First-principles data

compound; space group; experiment; theory; result
CsGeSe₄Sm; P2₁2₁2₁; a = 6.707, b = 7.067, c = 18.334 Å (298 K, diffraction, on the paper's own axes); DFT-PBEsol; "a 6.709 Å; b 7.028 Å; lattice constant c 18.279 Å"
1T-Se₂Ti; P3̄m1; a = 3.54, c = 6.01 Å (1T); revPBE+D3; "a 3.453 Å; lattice constant c 5.727 Å"
chalcopyrite-type Sb₂SnZn; -; a = 6.273, c = 12.546 Å (chalcopyrite, 298 K); RPBE; "a 6.464 Å; lattice constant c 12.984 Å"
H₃LiO₆Se₂; Pc; -; HSEsol; "a 5.414 Å; b 7.894 Å; lattice constant c 6.982 Å; beta 122.67 deg"